DFT results

AgCd2GaTe4 [I-42m], +1% biaxial strain in the (001) plane / PET-OMAD-S (machine-learned potential) (remark: without LO-TO splitting) / highest phonon wavenumber at q = 0 (without LO–TO splitting) 194 cm⁻¹
Fe2Pd4CuPt [Cmmm], pressurized to 4 GPa / EAM (force field) (remark: without LO-TO splitting) / highest phonon wavenumber at q = 0 (without LO–TO splitting) 254 cm⁻¹
Li3PSe4 [Pmn21], at 1.5 GPa / DFT (PBEsol) (remark: without LO-TO splitting) / highest phonon wavenumber at q = 0 (without LO–TO splitting) 454 cm⁻¹
ZnCd2Se3 [P3m1], uniaxial strain ε = -3% along [0001] / DFT (PBEsol) (remark: without LO-TO splitting) / highest phonon wavenumber at q = 0 (without LO–TO splitting) 233 cm⁻¹
SO3 [P21/c], (001) biaxial strain, ε = +2.25% / rVV10 (remark: without LO-TO splitting) / highest phonon wavenumber at q = 0 (without LO–TO splitting) 1427 cm⁻¹
In3Ga3P4Sb2 [P3m1], applied [11-20]–[1-100] shear of +3% / PET-OMat-S (machine-learned potential) (remark: without LO-TO splitting) / highest phonon wavenumber at q = 0 (without LO–TO splitting) 336 cm⁻¹
MnP-type VS, (001) biaxial strain, ε = -1% / CHGNet 0.3.0 (machine-learned potential) (remark: without LO-TO splitting) / highest phonon wavenumber at q = 0 (without LO–TO splitting) 441 cm⁻¹
Rb3YCl6 [R-3], on the lattice of Rb3LaCl6 / DFT (r2SCAN) (remark: without LO-TO splitting) / highest phonon wavenumber at q = 0 (without LO–TO splitting) 252 cm⁻¹
LiH2I [Pmmn] / HSE06+D3 (remark: without LO-TO splitting) / highest phonon wavenumber at q = 0 (without LO–TO splitting) 4355 cm⁻¹
GeSe [R-3m], applied [1-100]–[11-20] shear of +3.6% / r²SCAN+rVV10 (remark: without LO-TO splitting) / highest phonon wavenumber at q = 0 (without LO–TO splitting) 258 cm⁻¹; vs expt.: unstrained GeSe (gamma, hexagonal layered, P63mc): highest zone-centre phonon 269 cm⁻¹ (Raman spectroscopy)
Zn3LaAl8 [P3m1] / DFT (PBEsol) (remark: without LO-TO splitting) / highest phonon wavenumber at q = 0 (without LO–TO splitting) 444 cm⁻¹
InGa3P4 [P-43m], in the InGa3As4 lattice / DFT (r2SCAN) (remark: without LO-TO splitting) / highest phonon wavenumber at q = 0 (without LO–TO splitting) 325 cm⁻¹
LiInS2 [R-3m] / MACE-MPA-0+D3(BJ) (machine-learned potential) (remark: without LO-TO splitting) / highest phonon wavenumber at q = 0 (without LO–TO splitting) 306 cm⁻¹; vs expt.: LiInS2 (Pna21): highest zone-centre phonon 400 cm⁻¹ (at room temperature, by infrared reflectivity, on a single crystal)
Nb2W2C3 [R3m] / DFT (PBEsol) (remark: without LO-TO splitting) / highest phonon wavenumber at q = 0 (without LO–TO splitting) 694 cm⁻¹
Cd4SSeTe2 [R3m], (0001) biaxial strain, ε = -0.5% / DFT (r2SCAN) (remark: without LO-TO splitting) / highest phonon wavenumber at q = 0 (without LO–TO splitting) 268 cm⁻¹
TaMo6 [R-3m], (0001) biaxial strain, ε = -1% / DFT (PBEsol) (remark: without LO-TO splitting) / highest phonon wavenumber at q = 0 (without LO–TO splitting) 238 cm⁻¹
AtCl3 [Cmc21], applied [100]–[001] shear of +3.6% / r²SCAN+D3(BJ) (remark: without LO-TO splitting) / highest phonon wavenumber at q = 0 (without LO–TO splitting) 319 cm⁻¹
ScInSe2 [P63/mmc] / DFT (r2SCAN) (remark: without LO-TO splitting) / highest phonon wavenumber at q = 0 (without LO–TO splitting) 294 cm⁻¹
Mg3MoP4 [Pmn21] / HISS+SOC (remark: without LO-TO splitting) / highest phonon wavenumber at q = 0 (without LO–TO splitting) 448 cm⁻¹
CaRhPtO6 [P312] / DFT (PBEsol) (remark: without LO-TO splitting) / highest phonon wavenumber at q = 0 (without LO–TO splitting) 631 cm⁻¹
Ca2NiPd [Fm-3m] / hybrid DFT (HSE06) (remark: doubtful: a missing or small moment may come from starting with too little spin, or none; without LO-TO splitting) / highest phonon wavenumber at q = 0 (without LO–TO splitting) 217 cm⁻¹
Bi2Te3 [I41md] / DFT (LDA) (remark: without LO-TO splitting) / highest phonon wavenumber at q = 0 (without LO–TO splitting) 140 cm⁻¹; vs expt.: Bi2Te3 (R-3m): highest zone-centre phonon 134 cm⁻¹ (single crystal, 298 K, A1g Raman mode, bulk, Raman spectroscopy)
Ta2MoSe4Te2 [P3m1], uniaxial strain ε = -2.4% along [11-20] / rVV10 (remark: without LO-TO splitting) / highest phonon wavenumber at q = 0 (without LO–TO splitting) 272 cm⁻¹
BaLi3 [Pmmm] / PET-OMat-S (machine-learned potential) (remark: without LO-TO splitting) / highest phonon wavenumber at q = 0 (without LO–TO splitting) 288 cm⁻¹
NbNi2Al [P63/mmc] / SevenNet-0 (machine-learned potential) (remark: without LO-TO splitting) / highest phonon wavenumber at q = 0 (without LO–TO splitting) 331 cm⁻¹
CsCuSe [Cmcm], uniaxial strain ε = -1.2% along [100] / DFT (r2SCAN) (remark: without LO-TO splitting) / highest phonon wavenumber at q = 0 (without LO–TO splitting) 331 cm⁻¹
Mg3V2O8 [Cmce], +1.5% equibiaxial strain in (100), other strain components zero / DFT (PBEsol) (remark: without LO-TO splitting) / highest phonon wavenumber at q = 0 (without LO–TO splitting) 900 cm⁻¹
K2ZrF6 [P-31m] / hybrid DFT (HSE06) (remark: without LO-TO splitting) / highest phonon wavenumber at q = 0 (without LO–TO splitting) 575 cm⁻¹
Zn8AgAu [P2/m], on the lattice of Ni8AgAu / DFT (PBEsol) (remark: without LO-TO splitting) / highest phonon wavenumber at q = 0 (without LO–TO splitting) 321 cm⁻¹
Mg3BN3 [P63/m], at 9 GPa / DFT (PBEsol) (remark: without LO-TO splitting) / highest phonon wavenumber at q = 0 (without LO–TO splitting) 1058 cm⁻¹
SrPtGe3 [I4mm], pressurized to 5 GPa / DFT (r2SCAN) (remark: without LO-TO splitting) / highest phonon wavenumber at q = 0 (without LO–TO splitting) 249 cm⁻¹
CsMgI3 [P63/mmc] / DFT (r2SCAN) (remark: without LO-TO splitting) / highest phonon wavenumber at q = 0 (without LO–TO splitting) 267 cm⁻¹